Calculated properties

r2SCAN+rVV10 predicts that As1 Be1 I1 Zn1 (space group #156) has a volume of 24.8 Å³/atom.
r2SCAN meta-GGA predicts that the (100) surface of CaCu2O2 (space group I41/amd) has a VBM depth below vacuum of 3.97 eV.
r2SCAN meta-GGA predicts that double perovskite SFWO has a volume of 12.4 Å³/atom. In the lab, it shows a volume of 12.57 Å³/atom (diffraction).
r2SCAN meta-GGA gives Cr3 Mn1 O6 (space group #4) a calculated minimum direct band gap of 0.76 eV.
r2SCAN meta-GGA gives Na1 Pd2 Sc1 (space group #225) a volume of 17.4 Å³/atom.
r2SCAN meta-GGA gives C5 Nb1 Zr4 (space group #87) a theoretical density of 6.80 g/cc, a formation energy ΔE_cp relative to the most competing phases of 4 meV/atom, a cohesive energy E_c of 7.67 eV atom⁻¹ and a total DOS at the Fermi energy of 0.20 per eV per atom.
r2SCAN+U predicts that Fe1 Li2 O3 (space group #12) (element: O, face: (0 0 1)) has a formation energy of a surface O vacancy of 0.55 eV.
r2SCAN meta-GGA gives Be1 O3 Zn2 (space group #44) a total magnetic moment per atom of 0.00 μ_B/atom.